Calculated properties

| crystal | symmetry | case | theory | remark | volume [Å³/atom] | lab value |
|---|---|---|---|---|---|---|
| Au2TiF6 | P-31m | - | DFT-PBEsol | - | 13.6 | - |
| PbHg4S5 | Imm2 | - | MACE-MPA-0 (machine-learned potential) | - | 28.7 | - |
| AgZnPO4 | I-4 | biaxially strained by -1.6% in the (001) plane | DFT-r2SCAN | - | 14.1 | unstrained AgZnPO4 (P21/c): volume 14.08 Å³/atom (296 K, diffraction) |
| ordered Sn0.25Si0.75 | Imm2 | -1.6% uniaxial deformation along [001] | GFN1-xTB (tight binding) | - | 24.0 | - |
| Nb8Ag3Pd | C2/m | - | MACE-MPA-0 (machine-learned potential) | - | 17.7 | - |
| BeHgCdSe3 | Imm2 | - | DFT-r2SCAN | - | 24.7 | - |
| Ca2MnN2 | C2/m | - | MACE-MPA-0 (machine-learned potential) | not the ground state | 15.3 | - |
| TiSn2Se6 | C2/m | biaxially strained by -3% in the (001) plane | r2SCAN+rVV10 | - | 24.3 | - |